DFT results

Zr2BTe(11-20) slab in P63/mmc, no. 194, slab thickness = 9.0 Å by DFT (r2SCAN) -> workfunction 4.05 eV
Mg2Au2Ag in P4/mbm, no. 127, neutral Mg-on-Ag antisite (MgAg), 30-atom simulation cell by r2SCAN+SOC -> density of states within about 0.4 eV of the Fermi energy 0.277 states/eV per atom
VCoPtPd in I-4m2, no. 119, Rh at the Co position (Rh(Co)), 1 of 8 replaced by BEEF-vdW (remark: doubtful: it includes the strain energy of another functional's geometry) -> substitution energy -0.34 eV
BaPt4In6 in P-6m2, no. 187, Al at the In position (AlIn) (12-fold site), 1 of 18 replaced by PET-MAD-S 1.6 (machine-learned potential) -> substitution energy -0.20 eV
Ti6Ga2P in P-62m, no. 189 by DFT-PBEsol -> density of states within about 0.4 eV of the Fermi energy 0.966 states/eV per atom
zinc gallate (ZnGa2O4) in I41/amd, no. 141, Mo at the Zn position (MoZn), 1 of 4 replaced by PBEsol+DMFT -> largest persistent d-electron local moment in the paramagnet 3.632 Bohr magnetons, largest unscreened (instantaneous) d-shell local moment 3.717 Bohr magnetons
ordered Cs0.5Li2.5Bi in P3m1, no. 156 by TASK -> electron effective mass 0.24 m₀
LaRuIn in P31m, no. 157, neutral Ru vacancy defect (VRu) (next to 3 In and 6 La), 27-atom simulation cell by DFT (r2SCAN) -> mean outward NN displacement Δr around the defect 0.068 angstrom, largest atomic shift in the host crystal 0.114 angstrom
SnGe4SSe4 in R3m, Al substituting for Sn, 1 in 4 by hybrid DFT (HSE06) -> theoretical ε(lowest unoccupied) − ε(highest occupied) 0.000 eV
Ir2PtNiAl4 in P4mm, no. 99, neutral Ni-on-Ir antisite (NiIr) (8-fold site), 32-atom simulation cell by r2SCAN+rVV10 -> density of states within about 0.4 eV of the Fermi energy 0.296 states/eV per atom
Fr4RbBr5(010) slab in Immm, no. 71, slab thickness = 3.6 Å by sX-LDA -> electron affinity (EA) 1.67 eV
MnPtGe in P-6m2, (11-20) surface, 8.5 Å film by hybrid DFT (HSE06) (remark: doubtful) -> workfunction 4.57 eV
Zr2Ti3CrN6 in C2/m, no. 12, neutral Ti vacancy defect (VTi) (site 1 of 2), 24-atom simulation cell by hybrid DFT (HSE06) -> cell spin magnetic moment 4.764 Bohr magnetons, largest single-site spin moment (m_max) 2.642 Bohr magnetons
Mg4AuZn3(10-10) slab in R-3m, no. 166, slab thickness = 4.0 Å by HSE03 (remark: doubtful) -> density of states within about 0.2 eV of the Fermi energy 0.372 states/eV per atom
In2GaAlP4 in Amm2, no. 38 by DFT-PBEsol -> theoretical maximum bandgap in the neighbourhood of the Fermi energy 1.069 eV, theoretical ε(lowest unoccupied) − ε(highest occupied) 1.069 eV [observed: Al0.25Ga0.25In0.5P (alloy, F-43m): band gap 2.25 eV (disordered alloy, at direct-indirect crossover composition)]
Nb5Se4 in I4/m, no. 87, Ga at the Nb position (GaNb) (7-fold site), 1 of 15 replaced by SCAN+rVV10 -> density of states within about 0.4 eV of the Fermi energy 0.483 states/eV per atom
CeRh2Ge2(100) slab in I4/mmm, no. 139, slab thickness = 4.1 Å by EV93 -> density of states within about 0.2 eV of the Fermi energy 1.777 states/eV per atom
TiNb3Co7Cu in Cm by DFT-PBEsol -> density of states within about 0.4 eV of the Fermi energy 1.416 states/eV per atom
La3YSc2O9 in Cm, neutral O vacancy (site 6 of 9), 45-atom cell by hybrid DFT (HSE06) -> largest atomic shift in the host crystal 0.481 angstrom
Ti4TaMn in C2/m, no. 12 by DFT-PBEsol -> average volume per atom 15.4 Å³/atom
MgHN(110) slab in Ama2, no. 40, slab thickness = 3.5 Å by DFT-PBEsol -> valence band maximum below the vacuum level 4.44 eV
GaAlS3 in Cmc21, sheet, 1 layer by DFT (LDA) -> theoretical energy band gap 2.81 eV
rock-salt strontia in Fm-3m, no. 225, Lu at the Sr position (LuSr), 1 of 16 replaced by SevenNet-l3i5 (machine-learned potential) -> substitution energy -1.10 eV
KYGeS4 in P21, no. 4, Te at the S position (TeS) (site 3 of 4), 1 of 16 replaced by HISS -> theoretical maximum bandgap in the neighbourhood of the Fermi energy 3.526 eV, theoretical ε(lowest unoccupied) − ε(highest occupied) 3.526 eV [observed: undoped KYGeS4 (P21): band gap 3.15 eV]
ordered YIn0.2Al0.8 in P4/mmm, no. 123 by DFT (r2SCAN) -> density of states within about 0.2 eV of the Fermi energy 0.336 states/eV per atom
Ti6PdBi in Pm-3, no. 200, Pb at the Bi position (PbBi), 1 of 4 replaced by r2SCAN+SOC -> substitution energy 0.01 eV
Sc2Cu2Sn in P4/mbm, (101) surface, 7.8 Å film by DFT (r2SCAN) -> surface formation energy 1.46 J/m²
CsAgZrF6 in P312, no. 149, neutral Cs vacancy defect (VCs), 54-atom simulation cell, with respect to the elemental phases by N12 (remark: doubtful: it includes the strain energy of another functional's geometry) -> ΔEf 5.49 eV
Mg2Sc2Pt3 in R-3m, no. 166 by SevenNet-0 (machine-learned potential) -> Hill-averaged shear modulus GH 25.97 GPa, Hill-averaged Young's modulus 71.37 GPa, elastic constant C11 137.0 GPa, elastic constant C12 89.00 GPa, elastic constant C13 68.63 GPa, elastic constant C33 127.8 GPa
Sc4WRu5(110) slab in P4/mmm, no. 123, slab thickness = 4.4 Å by DFT-PBEsol (remark: doubtful) -> density of states within about 0.2 eV of the Fermi energy 0.728 states/eV per atom
WPd2 in Immm, (100) surface, 5.5 Å film by rMS-RPBEl -> theoretical energy band gap 0.00 eV
V8Ru(101) slab in I4/mmm, no. 139, slab thickness = 11.2 Å by PET-OMat-S (machine-learned potential) -> surface formation energy 2.74 J/m²